Computed values

formula  symmetry  system  theory  remark  result  experiment
W$_2$MoIrO$_8$  Cmm2, no. 35  -  AM05  -  cell volume per atom 11.0 Å^3/atom  -
Mg2Hg4S3Te3  P3m1  -  DFT (LDA)  doubtful: it includes the strain energy of another functional's geometry  E$_f$ -0.53 eV/atom  -
Co4HfZrGe4  Cmmm  -  DFT-PBEsol  -  lattice constant a 5.329 angstrom; length of lattice vector b 9.923 angstrom; c-axis lattice parameter 5.328 angstrom; D$_{calc}$ 9.382 g/cm³; average nearest-neighbor distance 2.405 angstrom  -
Ge$_2$Si$_5$C$_5$  Cm, no. 8  -  MACE-MPA-0 (machine-learned potential)  doubtful: it relaxed to a cell whose proportions differ from the given one's by over 8%  cell volume per atom 12.7 Å^3/atom  -
MgZnO$_2$  R$\bar{3}$m, no. 166  (0001) in-plane biaxial strain of +2%, no out-of-plane cell relaxation  DFT-PBE  without LO-TO splitting  top zone-centre optical mode 497 1/cm  -
LiI  Fm-3m  at 2 GPa  GW (G₀W₀@LDA)  -  calculated smallest direct gap 6.242 eV  LiI (NaCl structure, Fm-3m) at ambient pressure: band gap = 6.1 eV
CdIn2O4  Imma  +1.5% biaxial strain in the (001) plane  MACE-MPA-0 (machine-learned potential)  -  cell volume per atom 14.5 Å^3/atom  unstrained CdIn2O4 (Fd-3m): volume = 13.75 Å³/atom (diffraction)
gamma-silicon nitride  Fd$\bar{3}$m, no. 227  +1.5% (001) biaxial strain  r2SCAN+D3(BJ)  doubtful  directionally averaged hole effective mass (harmonic mean) 0.763 m0  -
InGaAl2O6  R3  -1.5% uniaxial strain along [11-20]  DFT-PBE  -  cell volume per atom 9.9 Å^3/atom  -
Zr$_4$ZnGeC$_2$  P$\bar{6}$m2, no. 187  -  DFT-PBE  -  E$_f$ -0.73 eV/atom  -
Sc$_3$In$_2$Al$_3$N$_8$  Cm, no. 8  +1.5% (010) biaxial strain  SCAN  -  CBM effective mass 1.41 m0  -
aluminum chloride (AlCl3)  C2/m, monoclinic  (001) in-plane biaxial strain of -1.2%  PBE+D3(BJ)  -  directionally averaged hole effective mass (harmonic mean) 1.574 m0; energy relative to the unstrained structure 1.966 meV atom⁻¹; average in-plane stress (σ$_{xx}$ + σ$_{yy}$)/2 (tensile > 0) -1.195 GPa  -
hcp cobalt  P6$_3$/mmc, no. 194  -  DFT-PBEsol  -  density of states within about 0.2 eV of the Fermi energy 0.848 states/eV per atom; avg. Fermi velocity v$_F$ 3.742 10⁵ m/s; spin polarization near the Fermi level -61.11 %; maximum atom-resolved spin moment 1.564 μB  ordered moment = 1.71 μB (powder, for Co)
ScAlP$_2$  P3m1, no. 156  -  DFT-PBEsol  -  CBM effective mass 0.74 m0  -
CsRbCa$_2$I$_6$  P4/mmm, no. 123  -  PET-OMat-S+D3(BJ) (machine-learned potential)  -  E$_f$ -1.86 eV/atom  -
Sr2HfSnO6  I4/m  -  DFT (LDA)  -  cell volume per atom 13.0 Å^3/atom  -